Simulation summary

Within DFT-LDA, rhombohedral BrIPb (R3m) (biaxial ε∥ = -1.2%, (0001) plane) is found to have a calculated direct gap Eg,dir of 2.221 eV. Within AM05, Li7Sn2 (Cmmm) is found to have a ΔHf of -0.36 eV atom⁻¹. Experimentally, it has a formation enthalpy of -366.3 kJ/mol (powder, 298 K). Within HSE06@PBE, hexagonal ordered LuIn₀.₅Ga₀.₅O₃ (P6̄m2) is found to have a calculated band gap of 3.95 eV. Within r2SCAN+D3(BJ), orthorhombic B₇InP₈ (Pmm2) (pressure: 3 GPa) is found to have an a-axis length of 3.243 Å, a unit-cell parameter b of 6.707 Å, a unit-cell parameter c of 11.63 Å, a theoretical density of 2.877 g/cc, a mean nearest-neighbour (NN) spacing of 1.867 Å and a minimum first-shell distance around B of 1.761 Å. SnSi5 (C2/m) was studied in PET-OMat-S (machine-learned potential), where its Debye temperature from elastic constants equals 457.0 K. monoclinic yttrium sesquioxide (P2₁/m) (biaxial ε∥ = +1.5%, (010) plane) was studied in r2SCAN meta-GGA, where its longest center-to-vertex distance in the O coordination polyhedron equals 2.749 Å and its strain along the (010) plane normal equals -0.765 %. Within PET-OMat-S (machine-learned potential), tetragonal CaO₂RuSe (P4/mmm) (pressure: 10 GPa) is found to have a volume of 15.0 A^3/atom. Within r2SCAN meta-GGA, alpha-yttrium (+1.5% strain applied along the [112̄0] axis) is found to have a volume of 33.8 A^3/atom. In the lab, unstrained Y (P63/mmc) shows a volume of 33.01 Å³/atom (diffraction). trigonal vanadium(IV) selenide (P3̄m1) (constrained to the SnSe₂ lattice) was studied in PBE+D3(BJ), where its calculated band gap equals 0.00 eV. Within r2SCAN meta-GGA, GeSi2 (Imm2) (+1.6% biaxial strain in the (001) plane, other dimensions held) is found to have an E_strain of 6.613 meV per atom and an avg. in-plane stress (+ = tension) of 3.180 GPa. monoclinic CdMnSSe (Cm) was studied in DFT (PBEsol), where its calculated band gap equals 0.23 eV. Within GW (G0W0@PBE), Sn (Fd-3m) (at 8 GPa) is found to have a calculated band gap of 0.60 eV. Experiment gives Sn (α, Fd-3m) at ambient pressure a band gap of 0.0 eV (300 K). monoclinic Al₄Ni₃ (C2/m) (-0.8% strain applied along the [100] axis) was studied in DFT (PBEsol), where its volume equals 14.0 A^3/atom. monoclinic O₈Si₃Zr (Pm) was studied in SevenNet-0 (machine-learned potential), where its volume equals 14.4 A^3/atom. Within DFT (PBEsol), orthorhombic CaCdF₄ (Cmmm) is found to have a calculated direct gap Eg,dir of 4.454 eV. monoclinic ordered LiTa₀.₅Nb₀.₅O₃ (C2/c) was studied in r2SCAN meta-GGA (remark: doubtful: it includes the strain energy of another functional's geometry), where its energy relative to the ordered C2 structure equals 0.312 meV per atom. monoclinic ordered In₀.₅GaAl₀.₅O₃ (Cm) (biaxial ε∥ = -1%, (010) plane) was studied in DFT (PBE), where its electron band mass equals 0.25 mₑ. Within rev-vdW-DF2, TiZrTe4 (P2/m) (+2.4% uniaxial strain along [010]) is found to have a longest center-to-vertex distance in the Ti coordination polyhedron of 2.804 Å and an average transverse strain of -0.570 %. orthorhombic barium metatitanate (Amm2) (+1.5% biaxial strain in (010), no Poisson relaxation) was studied in DFT (PBEsol), where its E_strain equals 5.516 meV per atom and its avg. in-plane stress (+ = tension) equals 4.838 GPa. Within DFT (PBE), monoclinic Al₅As₆Ga (Cm) (-1% strain applied along the [100] axis) is found to have a longest center-to-vertex distance in the Ga coordination polyhedron of 2.496 Å and an average transverse strain of 0.258 %. Within GFN1-xTB (tight binding), Ga3P2As (P3m1) is found to have a c44 of 32.21 GPa, a Poisson's ratio (Hill) of 0.267, a Vickers hardness predicted by an empirical model of 5.403 GPa, a longitudinal sound velocity vl (polycrystalline) of 5.195 km s⁻¹, a vt (polycrystal) of 2.929 km s⁻¹ and a Debye temperature from elastic constants of 341.3 K. trigonal tantalum heminitride (P3̄1m) (-1.2% strain applied along the [0001] axis) was studied in DFT (PBE), where its a-axis length equals 5.337 Å, its unit-cell parameter c equals 4.902 Å, its theoretical density equals 15.49 g/cc, its mean nearest-neighbour (NN) spacing equals 2.154 Å, its minimum first-shell distance around Ta equals 2.150 Å and its longest center-to-vertex distance in the Ta coordination polyhedron equals 2.169 Å. Measurements on unstrained Ta2N (phase not stated) find a density of 15.42 g/cm³ (300 K). Measurements on unstrained Ta2N (trigonal, P-31m) find a = 5.255, c = 4.919 Å. L10 AuCu (P4/mmm) (pressure: 6 GPa) was studied in WC, where its calculated band gap equals 0.00 eV. TiRuIrAl (P4mm) was studied in DFT (PBEsol), where its softest optical mode frequency at q = 0 (negative if unstable) equals 144.4 cm-1. Within DFT (PBEsol), rhombohedral CHfNV (R3m) (+2% strain applied along the [11̄00] axis) is found to have a calculated band gap of 0.00 eV. Within GFN1-xTB (tight binding), hexagonal MoSSe (P6̄m2) (-0.5% strain applied along the [0001] axis) (remark: doubtful: it relaxed to a cell whose proportions differ from the given one's by over 8%) is found to have an E_strain of 0.095 meV per atom and a uniaxial tensile stress (negative in compression) of -0.374 GPa. Within r2SCAN meta-GGA, pyrochlore silver tantalate is found to have a Poisson's ratio (Hill) of 0.291, a longitudinal sound velocity vl (polycrystalline) of 5.454 km s⁻¹, a vt (polycrystal) of 2.962 km s⁻¹ and a Debye temperature from elastic constants of 406.9 K. trigonal ClMn₂N (P3m1) (antiferromagnetic order between adjacent (112̄0) planes) was studied in revTPSS (remark: doubtful: it includes the strain energy of another functional's geometry), where its E − EFM (FM-initialized reference) equals -174.8 meV per Mn atom. rhombohedral O₆PbSrZr₂ (R3m) (constrained to the PbCaZr₂O₆ lattice) was studied in DFT (PBEsol), where its calculated direct gap Eg,dir equals 3.704 eV. tetragonal CCOC (I4/mmm) (biaxial ε∥ = +1%, (001) plane) was studied in DFT-LDA, where its calculated band gap equals 0.00 eV. In experiments on unstrained Ca2CuO2Cl2 (I4/mmm), the band gap is 2.0 eV (single crystal, 77 K, scanning tunnelling spectroscopy). hexagonal ordered Ta₀.₅Nb₀.₅N (P6̄m2) (+2% strain applied along the [0001] axis) was studied in DFT (PBE), where its electronic density of states near the Fermi level (within about 0.2 eV) equals 0.053 states/eV per atom, its E_strain equals 9.474 meV per atom and its uniaxial tensile stress (negative in compression) equals 14.22 GPa. monoclinic AlAu₃LaSi (P2/m) was studied in r2SCAN meta-GGA, where its electronic density of states near the Fermi level (within about 0.2 eV) equals 0.345 states/eV per atom.